[HSE06 hybrid DFT] wurtzite InAs (P63mc) (remark: doubtful: the result may have an error that comes from the set-up or the analysis): calculated electronic band gap = 0.51 eV; vs lab value: InAs (wurtzite, P63mc): band gap = 0.48 eV (nanostructure, 10 K, polarized photocurrent spectroscopy)
[GGA-PBE] Pb2Si2CGe3 (Pm): calculated electronic band gap = 0.00 eV
[WC] RuRhNiAl (No. 216): calculated electronic band gap = 0.00 eV
[HSE03] AuBeSb (P63mc): calculated electronic band gap = 0.00 eV
[GGA-PBEsol] tetragonal barium iron arsenide (No. 139), +2.4% (001) biaxial strain: calculated electronic band gap = 0.00 eV; vs lab value: unstrained BaFe2As2 (phase not stated): band gap = 0 eV (a metal, no gap)
[r2SCAN meta-GGA] SnSSe (No. 160): calculated electronic band gap = 0.00 eV; vs lab value: SnSSe (alloy, P-3m1): band gap = 1.59 eV (nanostructure, diffuse reflectance)
[HSE06@PBE] GaAlSe3 (No. 12): calculated electronic band gap = 1.08 eV
[GGA-PBE] HfZrN2F2 (No. 115): calculated electronic band gap = 3.45 eV
[GGA-PBE] Rb3Ge3Br2ClI6 (No. 8), +1.5% (001) biaxial strain: calculated electronic band gap = 0.35 eV
[GGA-PBE] Fe4Co3Pt (No. 123), -1% (100) biaxial strain: calculated electronic band gap = 0.00 eV
[GGA-PBE] Sn4GeSeTe4 (No. 160), P = 1.5 GPa: calculated electronic band gap = 0.23 eV
[DFT-LDA] GaAlB2N4 (No. 8): calculated electronic band gap = 4.07 eV
[PBE0] hexagonal Ge2Sb2Te5 (P-3m1), at 1.5 GPa: calculated electronic band gap = 0.91 eV; vs lab value: Ge2Sb2Te5 (hexagonal, P-3m1) at ambient pressure: optical gap = 0.5 eV
[HSE06@PBE] B1 magnesium monoxide: calculated electronic band gap = 6.63 eV; vs lab value: band gap = 7.6 eV
[mBJ] GeTiO3 (No. 38), P = 4 GPa: calculated electronic band gap = 2.23 eV
[r2SCAN+rVV10] TaNbW2S8 (No. 187), constrained to the TaNbW2Se8 lattice: calculated electronic band gap = 0.00 eV
[DFT-LDA] WVP2I2 (No. 187): calculated electronic band gap = 0.00 eV
[PBE0] α-germanium(II) sulfide, +1% (100) biaxial strain: calculated electronic band gap = 2.64 eV; vs lab value: unstrained GeS (orthorhombic, Pnma): band gap = 1.65 eV (direct)
[r2SCAN meta-GGA] W2CrO9 (No. 123), constrained to the W2MoO9 lattice: calculated electronic band gap = 0.00 eV
[r2SCAN meta-GGA] HfZr2SiO8 (Cm), on the lattice of HfZr2TiO8: calculated electronic band gap = 3.94 eV
[HSE06@PBE] SnGeO4 (No. 31): calculated electronic band gap = 2.37 eV
[HSE06@PBE] hafnium dioxide (No. 137), P = 4 GPa: calculated electronic band gap = 6.42 eV; vs lab value: HfO2 (phase not stated): band gap = 5.6 eV (approximate, gate dielectric)
[optB88-vdW] InAlN2 (R3m): calculated electronic band gap = 0.80 eV; vs lab value: Al0.5In0.5N (alloy, wurtzite, P63mc): optical gap = 2.56 eV (film, sputtered on sapphire, degenerate n-type 10^20-10^21 cm-3, Burstein-Moss shifted)
[HSE06@PBE] SiCO4 (No. 4), -1.2% (001) biaxial strain: calculated electronic band gap = 8.52 eV